compound  space group  system  observed  functional  remark  result
HfZrCN  P3m1  -  -  SevenNet-l3i5 (machine-learned potential)  -  incompressibility 237 GPa
Y2C  R-3m  (0001) biaxial strain, ε = -3%  unstrained Y2C (R-3m): resistivity = 446 μΩ cm (293 K)  DFT (PBEsol)  -  room-temperature resistivity 37.9 μΩ-cm
NbVN2  P-6m2  -  -  DFT (PBEsol)  without LO-TO splitting  top zone-centre optical mode 647 cm-1
ordered W0.25Mo0.75  P4/mmm  -  -  DFT (PBEsol)  doubtful  DOS within ~0.2 eV of E_F 0.515 states/eV per atom
wurtzite CdTe  P63mc  -  CdTe (F-43m): shear modulus = 14.2 GPa; CdTe (zincblende, F-43m): Young's modulus = 37 GPa  DFT (PBEsol)  -  Voigt–Reuss–Hill shear modulus 13.80 GPa; E_VRH 37.30 GPa; elastic constant C11 61.07 GPa; elastic constant C12 35.04 GPa; elastic constant C13 28.22 GPa
Mg2Zn  Fm-3m  -  -  PW91  -  DOS within ~0.2 eV of E_F 0.479 states/eV per atom; Fermi-surface average of v_F 9.186 10⁵ m/s
L12 ScPd3  Pm-3m  -  -  DFT (PBEsol)  -  electron-phonon coupling strength λ 0.246; electron mean free path (EMFP) at 300 K 14.24 nm
Sc4C3  R-3m  -  -  mBJ  -  calculated E_g (direct) 0.735 eV
ZrPtGe  F-43m  (111) biaxial strain, ε = -2%  -  PBE0@PBE  -  calculated band gap E_g 1.99 eV
PtCoO2  R-3m  (0001) biaxial strain, ε = +3%  -  DFT (PBEsol)  -  lattice strain perpendicular to the (0001) planes -1.500 %
LuB2  P6/mmm  on the lattice of MgB2  -  DFT (r2SCAN)  -  bulk resistivity × MFP, basal plane 8.610 10⁻¹⁶ Ω m²; ρλ along the c-axis 11.45 10⁻¹⁶ Ω m²
hcp Lu  -  -1% uniaxial strain parallel to [0001]  unstrained Lu (P63/mmc): volume = 29.50 Å³/atom (diffraction)  DFT (r2SCAN)  -  volume per atom 28.8 Å³ per atom
cubic NiP2  Pa-3  -  -  PET-OMAD-S (machine-learned potential)  -  polycrystalline P-wave velocity 7.380 km/s; polycrystalline shear wave velocity 4.060 km/s; Debye temperature from elastic constants 571.0 K
D022 NbPd3  I4/mmm  -  volume = 15.01 Å³/atom (diffraction)  PET-OMAD-S (machine-learned potential)  -  volume per atom 15.0 Å³ per atom
HT-LiCoO2  -  (0001) biaxial strain, ε = +0.75%  unstrained LiCoO2 (R-3m): volume = 8.06 Å³/atom (diffraction)  RPBE  -  volume per atom 8.6 Å³ per atom
Zr3ScN4  Pm-3m  -  -  DFT (PBEsol)  -  volume per atom 11.6 Å³ per atom